Calculated properties

According to r²SCAN, Mn2Fe3Ga3 (Pmmm) has a bulk modulus B of 114 GPa.
According to r²SCAN, Sc2MgGa2 (P4/mbm) has a Drude plasma frequency calculated with r2SCAN of 3.50 eV, an electrical resistivity of a square nanowire 8 nm wide at 300 K (r2SCAN) of 37.4 uOhm cm, a phonon-limited resistivity at 77 K from the Ziman formula (r2SCAN) of 6.05 uOhm cm, a Drude mean free time of electrons at 300 K from the r2SCAN functional of 9.7 fs, a phonon-limited temperature coefficient of resistivity α (r2SCAN, 300 K) of 0.365 % per K and a maximum-to-minimum directional resistivity ratio of 1.67.
According to r²SCAN, CaCdW2O8 (I-4) has a magnetic moment per atom of 0.00 Bohr magnetons per atom.
According to strained cells' stresses (r2SCAN), Ca3N2 (R-3c) has a longitudinal elastic modulus (AMSET input) of 132 GPa.
At the Boltzmann equation in r2SCAN+U level, LiNiRhF6 (P42nm) (remark: without scattering by spins) shows a r2SCAN+U anisotropy ratio (max/min) of the lattice thermal conductivity at 300 K of 1.17, a lattice thermal conductivity along the least conductive direction at 300 K (r2SCAN+U) of 6.63 W m-1 K-1 and an orientation-averaged phonon thermal conductivity at T = 300 K from r²SCAN+U Boltzmann transport calculations of 7.01 W m-1 K-1.
At the r²SCAN level, Li4Sr2MgGe2N6 (C2/m) shows an enthalpy of formation of -0.69 eV atom⁻¹.
At the r²SCAN level, Zn3Al2Te6 (C2) shows a cell volume per atom of 30.1 Å3/atom.
At the r2SCAN+rVV10 level, HgGaSbTe (R3m) (remark: without scattering by electrons) shows a κL along a at 300 K (BTE, r2SCAN) of 2.17 W m-1 K-1, a b-axis κl at T = 300 K obtained by solving the BTE with the r²SCAN functional of 2.17 W m-1 K-1, a c-axis phonon thermal conductivity κph at T = 300 K (Boltzmann transport equation, r²SCAN meta-GGA) of 1.21 W m-1 K-1, a κL (avg., isotopically pure, 300 K, r2SCAN-BTE) of 1.86 W m-1 K-1 and a lattice thermal conductivity along the most conductive direction at 300 K (BTE, r2SCAN) of 2.17 W m-1 K-1.
According to AMSET without the carriers' screening of phonons (r2SCAN's bands fitted to HSE06's, with spin-orbit coupling), K8As2Te (R-3m) (temperature: 600, bands: hse06, carriers: electrons, doping: 19) has a Seebeck coefficient calculated with AMSET at 600 K and an electron concentration of 10¹⁹ cm⁻³ of -210 μV/K, an AMSET-calculated power factor (PF) at 600 K, maximised over electron concentration of 2.1 μW/(cm K²), a peak n-type thermoelectric power factor S²σ at 600 K along the most favorable axis, from AMSET of 2.1 μW/(cm K²), an n-type power factor anisotropy at 600 K (AMSET, best-axis peak over worst-axis value at the same doping) of 1.1 and a maximum n-type thermoelectric figure of merit at 600 K for an assumed κL of 0.11.
At the r2SCAN+U level, NaCrGe2O6 (C2/c) shows a thermal-conductivity-weighted median phonon mean free path Λ50 at 300 K (Boltzmann transport, r2SCAN with Hubbard U) of 20.1 nm and a Γ_4ph/Γ_total of heat-carrying phonons at 300 K (r2SCAN+U, BTE) of 16.0 %.
According to r²SCAN, Co5Ni7 (Cmmm) has a maximum atomic magnetic moment μ_max of 2.03 μB, a magnetization of 1.31 T, an absolute DOS spin polarization at EF of 67 % and an energy of the lowest non-ferromagnetic order relative to the ferromagnetic state of 73 meV per magnetic atom.
At the r2SCAN+rVV10 level, the (001) surface of BaRhPb (C2/m) shows a WF of 2.35 eV.
At the HSE level, Ba2SiTe4 (P21/m) (remark: without LO-TO splitting) shows a highest optical phonon frequency at Γ of 372 cm⁻¹.
At the phonons alone in r2SCAN, at 300 K level, RuCu2Zn5 (I4/mmm) shows an electron mean free path λ at 300 K (r2SCAN) of 7.8 nm.
According to r2SCAN+rVV10, CdIn2SnP4 (I-42m) has a cell volume per atom of 25.3 Å3/atom.
At the r2SCAN with the gap of HSE06, with independent particles level, Gd2SiI2 (P-3m1) shows a film extinction coefficient at 193 nm of 1.82 and a n (film, λ = 193 nm) of 2.12.
At the r²SCAN level, the (001) surface of PrScSi (I4/mmm) shows a γ_surf of 0.73 J/m².
According to r2SCAN with independent particles and HSE06's gap, smirnite (Bi2O2(TeO3)) (gap: HSE06, wavelength: 633, thickness: 500) has a polarization anisotropy of the absorption onset of 0.64 eV, an α at λ = 633 nm of 0.00 per μm, a theoretical maximum solar cell efficiency for a film 500 nm thick of 0.4 %, an ε∞ (IPA) of 4.78 and an Abbe's number of 20.2.
At the r²SCAN level, the (331) surface of ZrW2 (Fd-3m) shows a γ_surf of 3.26 J/m².
At the r²SCAN level, pseudobrookite-type iron dititanate shows a maximum atomic magnetic moment μ_max of 3.40 μB, a magnetization of 0.00 T and an energy of the lowest non-ferromagnetic order relative to the ferromagnetic state of -31 meV per magnetic atom.
At the AMSET without the carriers' screening of phonons (r2SCAN's bands fitted to HSE06's, with spin-orbit coupling) level, BiRhTe (P213) shows a Seebeck coefficient calculated with AMSET at 600 K and an electron concentration of 10¹⁹ cm⁻³ of -67 μV/K, a Fröhlich scattering rate for electrons in the pristine material at 600 K of 24.9 per ps, a POP share of the total electron scattering rate at 600 K (pure crystal) of 91 % and an electrical conductivity at an electron concentration of 10¹⁹ cm⁻³ and 600 K (AMSET) of 243 S/cm.
At the r²SCAN level, TiAl3-type NbGa3 shows a shear modulus of elasticity of 98 GPa and a modulus of elasticity of 238 GPa.
According to r2SCAN+U, zirconium vanadate (Pa-3) has a bulk modulus B of 76 GPa. Experiment gives it a bulk modulus of 17 GPa (high-pressure synchrotron X-ray powder diffraction).
According to HSE, Pb7Bi4Se13 (C2/m) has a calculated electronic band gap of 0.95 eV. When Pb7Bi4Se13 (C2/m) is measured, the band gap is 0.29 eV (monoclinic).
According to r²SCAN, ZrNbHgC (P-3m1) has a D_calc of 9.73 g/cm3, an E_hull (compound itself excluded from the hull) of 42 meV atom⁻¹, an E_coh of 5.60 eV atom⁻¹ and a density of states at the Fermi level of 0.36 per eV per atom.
According to HSE06+D3, BiSnO2Br (I4mm) has an enthalpy of formation of -1.22 eV atom⁻¹.
According to r²SCAN, Ti3Sn7O20(100) surface (Cmmm) has a γ_surf of 1.06 J/m².
At the r2SCAN+rVV10 level, the (101) surface of BiMnO3 (Pnma) shows a γ_surf of 0.99 J/m².
At the DD-RSH-CAM with spin-orbit coupling level, Y2O2(O2) (C2/m) shows a calculated DD-RSH-CAM Eg(min. direct) − Eg(fundamental) of 0.13 eV.
According to Boltzmann equation in PET-MAD, on a structure that the potential relaxed and DFT didn't, CuInSe2 (I-42d) (temperature: 300) has a wave-like tunneling fraction of κL at 300 K from the Boltzmann transport equation with a machine learning potential of 2.37 %, a relative weight of the four-phonon channel in the scattering of phonons that carry heat, from MLIP-based Boltzmann transport at 300 K of 20.6 %, a MFP below which phonons contribute 50% of κ_lat at 300 K (ML potential, BTE) of 192.3 nm, a phonon thermal conductivity along a at 300 K from the BTE with MLIP force constants of 6.10 W m-1 K-1, a lattice thermal conductivity along the b axis at 300 K from the Boltzmann transport equation with a machine-learning potential of 6.10 W m-1 K-1 and a c-axis phonon thermal conductivity κph at T = 300 K (Boltzmann transport equation, MLFF) of 6.05 W m-1 K-1. Experiment gives it a thermal conductivity of 0.086 W/(cm K) (273 K) and a thermal conductivity of 3.7 W/(m K) (298 K).
At the r²SCAN level, Lu2WO6 (P212121) (temperature: 300) shows a c-axis phonon thermal conductivity κph at T = 300 K (Boltzmann transport equation, r²SCAN meta-GGA) of 3.13 W m-1 K-1.
According to r²SCAN, beta-uranium disilicide has an enthalpy of formation of -0.43 eV atom⁻¹. In the lab, USi2 (phase not stated) shows a formation enthalpy of -31 kcal/mol (298 K).